MgAl2S4 (space group Fd-3m) was studied in r2SCAN, on the structure from HSEsol, of the electrons alone, at long wavelengths, where its refractive index in r2SCAN equals 2.257 and its birefringence in r2SCAN equals 0.000.
Experiment gives PbZnF6 (R-3) a volume of 13.86 Å³/atom (diffraction). Within r2SCAN+rVV10, PbZnF6 (space group R-3) is found to have a volume of 13.2 Å³/atom.
AsFe$_{2}$O$_{5}$ (space group C2/c) was studied in HSE06, where its calculated least direct gap equals 1.40 eV and its density equals 4.60 g/cm³.
Within r2SCAN, Mn2CrVTe4 (space group C2/c) is found to have a volume of 23.9 Å³/atom.
Within r2SCAN+rVV10, K4CdAs2 (space group R-3m) is found to have a density of 2.64 g/cm³, an energy above competing phases of -27 meV/atom and a cohesive energy of 2.12 eV/atom.
Within r2SCAN+rVV10, AcBiPo (space group I4/mmm) is found to have a volume of 36.3 Å³/atom.
As$_{2}$BeCa (space group Imm2) was studied in HSE06, where its calculated least direct gap equals 0.61 eV.
Measurements on CdSe (α, P63mc) find a formation enthalpy of -146.8 kJ/mol (298.15 K, Knudsen/torsion effusion). Within HSEsol, CdSe (cadmium selenide) (space group Fm-3m) is found to have a formation energy of -0.61 eV/atom.
Within r2SCAN+rVV10, Au$_{3}$Cs$_{3}$PSb (space group R3m) is found to have a magnetic moment of 0.00 μB/atom.
lithium calcium aluminum fluoride (LiCAF) was studied in PBE0, where its magnetic moment equals 0.00 μB/atom.
Within r2SCAN+rVV10, Br$_{2}$O$_{3}$Si$_{2}$ (space group I4$_{1}$) is found to have a magnetic moment of 0.00 μB/atom.
Br$_{4}$La$_{4}$O$_{4}$Te$_{3}$ (space group P2) was studied in r2SCAN+rVV10, where its density equals 5.33 g/cm³, its energy above competing phases equals 57 meV/atom and its cohesive energy equals 5.39 eV/atom.